r2SCAN gives orthorhombic RbBaBi (Pnma) (element: Ba) a minimum frequency of the Γ-point optical and cell-doubling zone-boundary phonons (r2SCAN) of 18 cm-1.

PBEsol gives orthorhombic Y₂NbRu₃ (Cmmm) an ω_log of 16.1 meV and a twice the first moment of the Eliashberg function α²F(ω) of 46 meV².

r2SCAN gives orthorhombic YbCu₂ (Imma) a volume per atom of 17.4 Å3/atom. Experiment gives it a volume of 18.22 Å³/atom (diffraction).

r2SCAN predicts that rhombohedral NiMoN₂ (R3m) has a net magnetic moment μ of 0.00 Bohr magnetons per atom.

rev-vdW-DF2 predicts that trigonal SbAsTe₃ (P-3m1) has a net magnetic moment μ of 0.00 Bohr magnetons per atom.

PBE gives hexagonal Y₃Sc₂Ge₃ (P6₃/mcm) a volume per atom of 23.1 Å3/atom.

anisotropic Eliashberg theory in PBEsol gives tetragonal Ni₂CuCdN (P4/mmm) a Tc obtained by solving the anisotropic Eliashberg equations of 0.0 K.

r2SCAN+rVV10 predicts that cubic K₃CuI₄ (I-43m) has a minimum optical vibrational frequency of 57 cm-1, a frequency of the highest optical mode at the Γ point (LO–TO splitting included) of 155 cm-1 and a ν(Cu) for oscillation in unison with its own images of 92 cm-1.